{"compound": "trigonal MoF6", "space_group": "P-31m", "system": "under 2 GPa pressure", "method": "HSE06+D3", "remark": "doubtful: two programs disagree under rev-vdW-DF2", "volume [Å³/atom]": 13.2, "expt.": "MoF6 (Pnma) at ambient pressure: volume 14.16 Å³/atom (diffraction)"}
{"compound": "monoclinic VTaO4", "space_group": "P2/c", "method": "hybrid DFT (HSE06)", "largest spin moment on one atom [μB]": 1.666}
{"compound": "rhombohedral YSc2In2N5", "space_group": "R3m", "system": "uniaxially strained by +1.5% along [0001], zero transverse strain", "method": "MACE-MPA-0 (machine-learned potential)", "energy relative to the unstrained cell [meV/atom]": 3.057, "uniaxial stress, positive in tension [GPa]": 5.063}
{"compound": "trigonal In3AlP3As", "space_group": "P3m1", "system": "biaxial ε∥ = -1.5%, (0001) plane", "method": "hybrid DFT (HSE06)", "lattice constant a [Å]": 4.058, "lattice constant c [Å]": 13.68, "density [g/cm³]": 4.590, "mean distance to the nearest neighbour [Å]": 2.480, "shortest distance from Al to its first shell of neighbours [Å]": 2.369, "longest distance from Al to its first shell of neighbours [Å]": 2.447}
{"compound": "UIrGa5", "space_group": "P4/mmm", "system": "+1.5% uniaxial strain along [100]", "method": "hybrid DFT (HSE06)", "volume [Å³/atom]": 17.9, "expt.": "unstrained UIrGa5 (P4/mmm): volume 17.96 Å³/atom (diffraction)"}
{"compound": "orthorhombic NbCu2CoAl2", "space_group": "Pmma", "system": "ε_[010] = +1%, uniaxial", "method": "r²SCAN+rVV10", "volume [Å³/atom]": 13.0}
{"compound": "monoclinic Co2Ir3NiAl6", "space_group": "Pm", "method": "PBEsol+DMFT", "largest lasting moment of a d shell in the paramagnet [μB]": 0.321, "largest instantaneous moment of a d shell [μB]": 1.349, "mass enhancement of the quasiparticles": 1.428}
{"compound": "C28H22O2S4", "space_group": "P21/c", "method": "r²SCAN+D3(BJ)", "computed smallest direct gap [eV]": 1.377}